* Cr2 Pd1 S6 in P-31m, at 2 GPa: DFT-r2SCAN net spin moment 0.5 μB/atom
* Au1 C2 U1 in P4/nmm: rVV10 net spin moment 0.4 μB/atom
* As1 Au5 V1 in P4/mmm: DFT-r2SCAN (remark: not the ground state) net spin moment 0.4 μB/atom
* Fe3 Ni1 Pt2 in C2/m, at 9 GPa: WC net spin moment 1.6 μB/atom
* Nb4W2CoAg in R-3m: DFT-r2SCAN net spin moment 0.2 μB/atom
* Co1 Rh5 in P-3m1: rVV10 net spin moment 0.3 μB/atom
* KLiVF6 in P312: DFT-PBEsol net spin moment 0.1 μB/atom
* triple perovskite barium nickel niobate, -2.25% uniaxial strain along [11-20], other dimensions held: DFT-HSE06 net spin moment 0.1 μB/atom [experimental value: unstrained Ba3NiNb2O9 (P-3m1): saturation moment per atom = 0.1467 μB (polycrystal, in a saturating field, 1.4 K, high-field DC magnetization)]
* Ba2 Fe1 O6 Pb1 in Fm-3m: vdW-DF-cx (remark: not the ground state) net spin moment 0.3 μB/atom
* Co3 O6 Rb1 in C2/m, +2% biaxial strain in the (010) plane: DFT-HSE06 net spin moment 0.2 μB/atom
* Pd2 Pu1 Si2 in I4/mmm, +2.4% biaxial strain in the (110) plane, other dimensions held: DFT-r2SCAN net spin moment 0.0 μB/atom
* Co1 Cr1 Pt6 in P4mm, +1% biaxial strain in the (001) plane: DFT-PBEsol net spin moment 0.0 μB/atom
* Fe6PtPdAg2 in P4mm, on the lattice of Fe6PtPdNi2: DFT-r2SCAN net spin moment 1.8 μB/atom
* MnAl2Ge in Cmcm, -3% biaxial strain in the (010) plane: DFT-r2SCAN net spin moment 0.2 μB/atom
* Ag3 Cu1 Ru2 in Amm2: AM05 net spin moment 0.1 μB/atom
* Fe3Ni in P4/mmm: WC net spin moment 2.1 μB/atom
* Cu2 Gd1 in Imma, +1.5% biaxial strain in the (001) plane: DFT-HSE06 net spin moment 2.5 μB/atom
* Mn2 Mo1 Se1 Te5 in Cm: rVV10 (remark: doubtful) net spin moment 0.2 μB/atom
* Cl6 Cu1 Ni1 Rb2 in P-3m1: MGGAC net spin moment 0.3 μB/atom
* Fe2PtNi9 in P4/mmm: v2-sregTM net spin moment 1.0 μB/atom
* As1 Cr1 Rh1 in P-62m, spins parallel: DFT (LDA) net spin moment 0.8 μB/atom
* Cr1 O2 Sr1 in P4/mmm, +1% biaxial strain in the (100) plane: DFT-r2SCAN net spin moment 0.0 μB/atom
* Co1 In3 Pt2 in P-3m1: HSEsol net spin moment 0.3 μB/atom
* Ba1 Mn2 Pb2 in I4/mmm, on the lattice of BaMn2Sn2: PBEsol+SOC net spin moment 0.0 μB/atom